First-principles data

Formula	Symmetry	Case	Method	Remark	Result	expt.
ordered W$_{0.8}$Mo$_{0.2}$	R$\bar{3}$m, No. 166	(0001) surface plane, t$_{film}$ = 13.6 Å	r²SCAN	-	DOS near E$_{F}$ (about ±0.2 eV) 0.538 states/eV per atom	-
A15-type V$_{3}$Ge	-	silicon-for-germanium substitution ($\mathrm{Si_{Ge}}$), substituted fraction x = 1/8	PET-MAD-S 1.6 (machine-learned potential)	-	substitutional energy -0.53 eV	-
ordered Hf$_{0.25}$Zr$_{0.75}$Se$_{0.5}$S$_{1.5}$	C2, No. 5	-	PET-OMAD-S (machine-learned potential)	-	V/N 23.2 Å³/atom	-
silicon	-	(111) surface plane, 9.4 Å film with H-terminated surfaces	HSE06	-	CBM depth below vacuum 3.42 eV	-
InVC$_{2}$	P3m1, No. 156	neutral vacancy on the vanadium sublattice ($\mathrm{v_{V}}$), 36-atom simulation cell	PBEsol	doubtful: the moment doesn't fit the electron count, so bands are partly filled on this k-mesh	calculated largest energy gap near the Fermi level 0.471 eV; calculated occupied-unoccupied gap 0.000 eV	-
ordered PbZr$_{0.5}$Ti$_{0.5}$O$_{3}$	P4mm, No. 99	-	PBE	-	mean high-frequency relative permittivity 6.171; directionally averaged long-wavelength refractive index 2.484; Δn (n$_{e}$ − n$_{o}$) -0.085	PbZr0.5Ti0.5O3 (alloy, P4mm): refractive index = 2.54 (film, ellipsometry at 633 nm); PbZr0.5Ti0.5O3 (perovskite, P4mm): electronic permittivity = 5.64 (film, spectroscopic ellipsometry)
ZrSn$_{2}$S$_{6}$	C2/m, No. 12	2D sheet, 1L nanosheet	PBE+D3(BJ)	-	direction-averaged hole mass m$_{h}$ (harmonic mean) 0.349 m_e	-
RuCoNiAl	F$\bar{4}$3m, No. 216	(110) surface plane, t$_{film}$ = 4.1 Å	PBEsol	-	magnetic moment 0.70 μ_B/atom	-
PuNi3-type ThFe$_{3}$	-	hafnium-for-thorium substitution ($\mathrm{Hf_{Th}}$) (16-fold site), x_Hf = 11.1%	r²SCAN	-	lattice parameter a 5.169 Å; c lattice constant 25.07 Å; average nearest-neighbor distance at the 16-coordinate dopant site 3.064 Å; relative variation of the volume per atom -1.639 %	-
monoclinic aluminium niobate	-	(100) surface plane, t$_{film}$ = 5.8 Å	PBE	-	calculated bandgap 3.62 eV	-
Au$_{2}$PdSn$_{3}$	P$\bar{3}$m1, No. 164	-	LDA	-	DOS near E$_{F}$ (about ±0.4 eV) 0.380 states/eV per atom	-
Sn3Si4Ge	Cm	-	r²SCAN	-	enthalpy of formation 0.21 eV/atom	-
Sn$_{3}$SeTe$_{2}$	P$\bar{3}$m1, No. 164	-	PBE	-	lattice parameter a 4.448 Å; c lattice constant 10.90 Å; D$_{calc}$ 6.140 g/cm³; average nearest-neighbor distance 3.124 Å; shortest nearest-neighbor distance 3.057 Å	-
tungsten	-	(111) surface plane, t$_{film}$ = 7.3 Å	PBEsol	-	work function φ 4.37 eV	work function = 4.35 eV (single crystal, (111) face)
spinel germanium(IV) nitride	-	neutral vacancy on the germanium sublattice ($\mathrm{V_{Ge}}$) (4-fold site), germanium-rich, 28 atoms/cell	PBEsol+D3	doubtful: it includes the strain energy of another functional's geometry	E$_{f}$ 8.27 eV	-
ScGaMgO$_{4}$	R3m, No. 160	(11$\bar{2}$0) surface plane, t$_{film}$ = 5.0 Å	PET-OMAD-S (machine-learned potential)	-	specific surface energy 1.36 J/m^2	-
PaSO	F$\bar{4}$3m, No. 216	-	PBEsol	-	enthalpy of formation -2.15 eV/atom	-
ordered GaAs$_{0.5}$Sb$_{0.5}$	R3m, No. 160	selenium-for-antimony substitution ($\mathrm{Se_{Sb}}$) (site 2 of 2), substituted fraction x = 1/8	PBEsol	-	DOS near E$_{F}$ (about ±0.4 eV) 0.136 states/eV per atom	-
lead(II) selenide	Cmcm, No. 63	2D sheet, 3-layer slab	rev-vdW-DF2	-	cleavage energy 0.44 J/m^2	-
ordered PbS$_{0.8}$Te$_{0.2}$	R$\bar{3}$m, No. 166	(11$\bar{2}$0) surface plane, t$_{film}$ = 8.6 Å	r²SCAN	-	calculated E$_{g}$^dir 1.588 eV	-
GeTiO$_{3}$	R$\bar{3}$, No. 148	-	vdW-DF-cx	-	calculated E$_{g}$^dir 1.512 eV	-
ordered Sn$_{0.2}$Si$_{0.3}$Ge$_{0.5}$	I$\bar{4}$m2, No. 119	neutral vacancy on the germanium sublattice ($\mathrm{V_{Ge}}$) (site 1 of 3), relative to the pure elements, supercell of 30 atoms	PBE	-	E$_{f}$ 3.18 eV	-
potassium bismuth sulfide	-	slab model of the (11$\bar{2}$0) surface, about 10 Å thick, with silver in place of the outermost potassium	HSE06@PBE	-	calculated E$_{g}$^dir 1.464 eV	-
HfSSe	P-3m1	neutral S vacancy, 24-atom cell, from the pure elements	PBE+D3(BJ)	doubtful: the cell isn't fully relaxed	E$_{f}$ 4.38 eV	-
CoNiSi	F-43m	-	PBEsol	-	maximum site-projected spin moment 1.214 μ_B	-
niobium disulphide	-	2D sheet	PBE	-	work function φ 6.09 eV	-
ordered In$_{0.25}$Ga$_{0.5}$Al$_{0.25}$P	R3m, No. 160	neutral aluminum-on-gallium antisite defect ($\mathrm{Al_{Ga}}$) (site 3 of 4), 48-atom simulation cell	PBEsol	-	mean radial displacement of the defect's first coordination shell (positive outward) 0.003 Å; maximum host-atom displacement 0.004 Å	-
InBP$_{2}$	P3m1, No. 156	(11$\bar{2}$0) surface plane, t$_{film}$ = 3.6 Å	PBEsol	-	specific surface energy 0.22 J/m^2	-
RuCuAl$_{4}$	P4/mmm, No. 123	(101) surface plane, t$_{film}$ = 10.0 Å	r²SCAN	-	work function φ 4.31 eV	-
HfZr3N4	P-6m2	(11-20) surface, 6.3 Å film	PBEsol	-	specific surface energy 2.76 J/m^2	-
B32 LiZn	-	(111) surface plane, t$_{film}$ = 10.7 Å	PBE	-	average nearest-neighbor distance 2.617 Å; separation of the film's two opposite outermost atomic planes 9.833 Å; shortest nearest-neighbor distance 2.525 Å	-
BiSbSe3	R3m	Sn substituting for Sb, 1 in 7	SCAN	doubtful: it includes the strain energy of another functional's geometry	substitutional energy -0.07 eV	-